First-principles data

With r²SCAN, we obtain for the Ti4AlGe7(116) surface (I-4m2) a WF of 4.41 eV.

Calculations on Pb16Zn4Ti3SnNb8O48 (Cm) with r²SCAN yield an E_f of -2.16 eV atom⁻¹.

Calculations on Mn2Al (I4/mmm) with r²SCAN yield a spin polarization P of the electric current (P < 0 for minority spin) of 0.00 %, an ωp,min over all directions of 2.82 eV, a maximum directional plasma frequency ωp,max of 5.84 eV, a resistivity–mean free path product of 11.4 10⁻¹⁶ Ω m², a ρλ figure of merit along the optimum axis of 6.4 10⁻¹⁶ Ω m² and a ρλ figure of merit along the least favorable axis of 18.7 10⁻¹⁶ Ω m².

With r²SCAN, we obtain for Pt2Sn (Pnma) a rigidity modulus of 39 GPa and an elastic modulus of 109 GPa.

Calculations on Rb2Bi(IO3)5 (Aem2) with r2SCANh yield an average volume per atom of 17.4 Å^3/atom. As measured, Rb2Bi(IO3)5 (Aem2) has a volume of 17.37 Å³/atom (298 K, diffraction).

Calculations on K3Pt4In4 (I-43m) with r²SCAN yield an average volume per atom of 25.7 Å^3/atom.

Calculations on PbCu2SiS4 (P3_221) with r2SCAN, averaged at 300 K, over all directions yield an avg. mh* of 1.25 m0.

With r²SCAN, we obtain for In12OsV3O28 (Imm2) a site magnetic moment (max.) of 1.04 μ_B, a Js of 0.00 T and an energy advantage of parallel spin alignment over the best alternative arrangement of -9 meV per magnetic atom.